Computed values

We ran rev-vdW-DF2 on an isolated sheet of alpha-germanium monoselenide (2 monolayers) and found that its E_vac − E_CBM is 3.7 eV. Experimentally, GeSe (Pnma) has an electron affinity of 4.27 eV (ionisation energy less the band gap).